HSE06 run on B1 C1 K1 (No. 187) finished: volume = 11.5 Å³/atom
MACE-MPA-0 (machine-learned potential) run on Ge5 Ni2 Si1 Sr2 (No. 38) finished: volume = 19.3 Å³/atom
SevenNet-0 (machine-learned potential) run on W2Ge (P-3m1) finished: volume = 15.9 Å³/atom
r2SCAN+D3(BJ)-ATM run on Rh3 Ru1 (No. 139) finished: volume = 13.6 Å³/atom
r²SCAN run on Ge1 O4 V1 (No. 82) finished: volume = 17.8 Å³/atom
SCAN run on 1T-PdSe2, +2% uniaxial strain along [0001] finished: volume = 20.6 Å³/atom; vs experimental value: unstrained PdSe2 (Pbca): volume 21.20 Å³/atom (diffraction)
PBEsol run on α-NaFeO2-type SrHfN2, -1% biaxial strain in the (0001) plane finished: volume = 13.8 Å³/atom
PET-OMat-S+D3(BJ) (machine-learned potential) run on delafossite AgAlO2 (No. 166), -1% biaxial strain in the (0001) plane finished: volume = 10.9 Å³/atom; vs experimental value: unstrained AgAlO2 (P63/mmc): volume 11.09 Å³/atom (diffraction)
MACE-MPA-0 (machine-learned potential) run on As1 La3 P1 (No. 12) finished: volume = 33.0 Å³/atom
PET-OMat-S (machine-learned potential) run on As2 La1 Li3 (No. 164) finished: volume = 19.3 Å³/atom
PBEsol run on wurtzite-stannite Cu2ZnSiS4, at 5 GPa finished: volume = 16.7 Å³/atom; vs experimental value: Cu2ZnSiS4 (Pmn21) at ambient pressure: volume 18.26 Å³/atom (296 K, diffraction)
SevenNet-l3i5 (machine-learned potential) run on RbNbSe3 (Cmc21), -1% biaxial strain in the (001) plane finished: volume = 29.8 Å³/atom
r²SCAN run on Br1 Mg1 Sb1 Te2 (No. 12) finished: volume = 32.3 Å³/atom
r2SCAN+D4 run on Ca1 Cu2 Sr3 (No. 123) finished: volume = 33.1 Å³/atom
r²SCAN run on Be4 Hg1 S5 (No. 119) finished: volume = 16.3 Å³/atom
SOGGA run on Ca3ZnAl3Ge2 (P-62m) finished: volume = 20.2 Å³/atom
PBEsol run on C2 Ge6 Pb1 Si7 (No. 44) finished: volume = 18.5 Å³/atom
HSE06 run on As4 Cd1 Sn2 Zn1 (No. 82), at 6 GPa finished: volume = 24.7 Å³/atom
rVV10 run on Al4 S1 Se3 (No. 8) finished: volume = 24.8 Å³/atom
PBEsol run on Na3TaSe4 (I-42m), at 3 GPa finished: volume = 28.4 Å³/atom
PET-OMat-S (machine-learned potential) run on Si2 Sn1 (No. 119), -2% biaxial strain in the (001) plane finished: volume = 24.5 Å³/atom
LDA run on Sn3TeS3Se2 (Cm) finished: volume = 24.2 Å³/atom
HSE12s+SOC run on double perovskite NaLa2TaO6, -0.8% biaxial strain in the (010) plane finished: volume = 13.7 Å³/atom
PBEsol run on Y2HfIn3 (P4/mmm) finished: volume = 23.6 Å³/atom
HSE06 run on Au2Al (C2/m) (remark: doubtful: it relaxed to a cell whose proportions differ from the given one's by over 8%) finished: volume = 16.9 Å³/atom
rVV10 run on NbMoTe4 (P-6m2) finished: volume = 27.3 Å³/atom
GFN1-xTB (tight binding) run on As6 In7 P1 (No. 160), at 8 GPa finished: volume = 25.0 Å³/atom
PBEsol run on Ga1 O1 P1 S3 (No. 1), -2.4% uniaxial strain along [001] finished: volume = 20.2 Å³/atom
HSE06 run on Sc2 Se3 (No. 62) finished: volume = 21.1 Å³/atom
PET-MAD-S 1.6 (machine-learned potential) run on PtGe (C2/m), at 2 GPa finished: volume = 17.6 Å³/atom; vs experimental value: PtGe (Pnma) at ambient pressure: volume 16.14 Å³/atom (diffraction)
PET-OMat-S (machine-learned potential) run on Co1 F6 Pb1 (No. 148) finished: volume = 15.3 Å³/atom
r²SCAN run on Au1 Ca1 F5 (No. 2), +1% biaxial strain in the (001) plane finished: volume = 17.2 Å³/atom